{"compound": "As1 Ca1 I1 Zn1", "space_group": "R3m, No. 160", "method": "PBE", "computed band gap [eV]": 1.08}
{"compound": "O9 Sr3 Ti2 Zr1", "space_group": "P-3m1, No. 164", "system": "under +2.25% shear between [11-20] and [0001]", "method": "optB88-vdW", "computed smallest direct gap [eV]": 2.440}
{"compound": "Bi1 Ge1 Sb3 Te7", "space_group": "P3m1, No. 156", "method": "LDA", "computed smallest direct gap [eV]": 0.157}
{"compound": "Al1 As6 Ga3 In2", "space_group": "P3m1, No. 156", "method": "SevenNet-0 (machine-learned potential)", "energy of formation [eV/atom]": -0.31}
{"compound": "half-Heusler ErNiSb", "space_group": "F-43m, No. 216", "system": "(001)-plane biaxial strain: -2.25%, cell clamped out of plane", "method": "r2SCAN", "remark": "doubtful", "density of states within about 0.2 eV of the Fermi level [states/eV per atom]": 1.694}
{"compound": "Co1 La2 O6 Sn1", "space_group": "Fm-3m, No. 225", "method": "PBE", "net moment [μB/atom]": 0.29}
{"compound": "Cu1 O2 Zn1", "space_group": "Ima2, No. 46", "method": "PBE", "computed band gap [eV]": 0.00}
{"compound": "Ir1 Th1 Zn1", "space_group": "P-62m, No. 189", "method": "r2SCAN", "density [g/cm³]": 13.26, "mean distance to the nearest neighbour [Å]": 2.794, "lattice constant a [Å]": 7.298, "lattice constant c [Å]": 3.988, "mean distance from the Zn site to its 12 nearest neighbours [Å]": 3.047}
{"compound": "ordered Ga0.5Al0.5P", "space_group": "R3m, No. 160", "method": "PET-MAD-S 1.6 (machine-learned potential)", "remark": "without LO-TO splitting", "top optical phonon [cm-1]": 435}
{"compound": "Au1 In4 Sb5", "space_group": "R3m, No. 160", "method": "PBE", "density of states within about 0.2 eV of the Fermi level [states/eV per atom]": 0.436}
{"compound": "Al6 Cu3 Mn2 Re1", "space_group": "C2/m, No. 12", "system": "+4.5% strain applied along the [001] axis", "method": "LDA", "net moment [μB/atom]": 0.43}
{"compound": "PtCd2Zn", "space_group": "P4/mmm", "system": "+1% uniaxial strain along [001]", "method": "optB88-vdW", "remark": "doubtful", "energy relative to the unstrained cell [meV/atom]": 0.706}
{"compound": "Hf1 Nb1 O6 Pb2", "space_group": "P4/mmm, No. 123", "system": "-1% strain applied along the [100] axis", "method": "LDA", "volume [Å³/atom]": 13.2}
{"compound": "Ge2 La1 Na1 O6", "space_group": "I-42m, No. 121", "method": "WC", "computed smallest direct gap [eV]": 1.069}
{"compound": "ferroelectric LiNbO3", "space_group": "R3c, No. 161", "system": "-1% strain applied along the [11-20] axis", "method": "PBEsol", "lattice constant c [Å]": 13.86, "density [g/cm³]": 4.691, "mean distance to the nearest neighbour [Å]": 1.910, "shortest distance from Nb to its first shell of neighbours [Å]": 1.875, "longest distance from Nb to its first shell of neighbours [Å]": 2.135, "mean transverse strain [%]": 0.241, "experiment": "unstrained LiNbO3 (R3c): a = 5.15, c = 13.864 Å (single crystal, congruent composition, Li/Nb = 0.944), density = 4700 kg/m³ (single crystal, trigonal 3m)"}
{"compound": "Co2Cu3Al3", "space_group": "P-6m2", "method": "SevenNet-l3i5 (machine-learned potential)", "shear modulus (Hill average) [GPa]": 43.71, "Young's modulus (Hill average) [GPa]": 117.7, "elastic constant C11 [GPa]": 204.9, "elastic constant C12 [GPa]": 131.0, "elastic constant C13 [GPa]": 61.62, "elastic constant C33 [GPa]": 233.4}
{"compound": "N5 Nb4 Ti1", "space_group": "I4/mmm, No. 139", "system": "-0.5% (100) biaxial strain", "method": "PBE", "volume [Å³/atom]": 10.5}
{"compound": "Co1 P1 W1", "space_group": "Pnma, No. 62", "system": "pressurized to 12 GPa", "method": "PBE", "longest distance from W to its first shell of neighbours [Å]": 3.052, "change in volume [%]": -3.929}
{"compound": "Ge1 Li4 Mg1 O8 Si1 Zn1", "space_group": "Pm, No. 6", "system": "pressurized to 6 GPa", "method": "rigid-ion Morse (force field)", "volume [Å³/atom]": 10.1}
{"compound": "AlF3", "space_group": "Pm-3m", "system": "+2% biaxial strain in the (001) plane, other dimensions held", "method": "r2SCAN", "energy relative to the unstrained cell [meV/atom]": 9.005, "mean in-plane stress, positive in tension [GPa]": 6.737}
{"compound": "In2PAs", "space_group": "P3m1", "method": "PBEsol", "energy of formation [eV/atom]": -0.19}
{"compound": "MoMn", "space_group": "Cmmm", "system": "-1% uniaxial strain along [100]", "method": "PBEsol", "volume [Å³/atom]": 13.2}
{"compound": "SnSi2", "space_group": "I-4m2", "method": "PBE", "elastic constant C33 [GPa]": 107.8, "elastic constant C44 [GPa]": 52.64, "Poisson's ratio (Hill average)": 0.221, "Vickers hardness (empirical estimate) [GPa]": 6.601, "longitudinal speed of sound in a polycrystal [km/s]": 5.650, "transverse speed of sound in a polycrystal [km/s]": 3.381}
{"compound": "ordered Ge0.5Si2.5N4", "space_group": "I-4, No. 82", "system": "+2% (110) biaxial strain", "method": "PBE", "lattice constant c [Å]": 6.716, "density [g/cm³]": 3.730, "mean distance to the nearest neighbour [Å]": 1.770, "shortest distance from Si to its first shell of neighbours [Å]": 1.743, "longest distance from Si to its first shell of neighbours [Å]": 1.799, "strain normal to the (110) plane [%]": -1.094}
{"compound": "rock-salt WN", "method": "PBE", "remark": "doubtful", "mean Fermi velocity [10⁵ m/s]": 8.016}
{"compound": "Fe2PtNi", "space_group": "Cmmm", "method": "EAM (force field)", "shear modulus (Hill average) [GPa]": 49.34, "Young's modulus (Hill average) [GPa]": 135.1, "Poisson's ratio (Hill average)": 0.369, "longitudinal speed of sound in a polycrystal [km/s]": 4.301, "transverse speed of sound in a polycrystal [km/s]": 1.959, "elastic Debye temperature [K]": 288.8}
{"compound": "N2 Si1 Zn1", "space_group": "P3m1, No. 156", "system": "+2% (11-20) biaxial strain", "method": "PBE", "strain normal to the (11-20) plane [%]": -1.107}
{"compound": "Mo1 S2 Se1 Te1 W1", "system": "sheet, uniaxial ε = +1.6% along the shortest lattice translation", "method": "PBEsol", "energy relative to the unstrained cell [meV/atom]": 2.730, "uniaxial stress, positive in tension [N/m]": 1.825}
{"compound": "As2 Ga1 P1 Sb2", "space_group": "I-4m2, No. 119", "method": "PBE", "volume [Å³/atom]": 28.5}
{"compound": "InGaN2", "space_group": "Cm", "system": "-1.2% biaxial strain in the (010) plane", "method": "PBEsol", "volume [Å³/atom]": 13.1}
{"compound": "B20 MnSi", "method": "SevenNet-l3i5 (machine-learned potential)", "volume [Å³/atom]": 11.5, "experiment": "volume = 11.82 Å³/atom (diffraction)"}
{"compound": "Al1 Ga3 In4 N8", "space_group": "P3m1, No. 156", "method": "r2SCAN", "lattice constant a [Å]": 3.353, "lattice constant c [Å]": 21.96, "density [g/cm³]": 6.269, "mean distance to the nearest neighbour [Å]": 2.012, "shortest distance from Ga to its first shell of neighbours [Å]": 1.930, "longest distance from Ga to its first shell of neighbours [Å]": 2.028}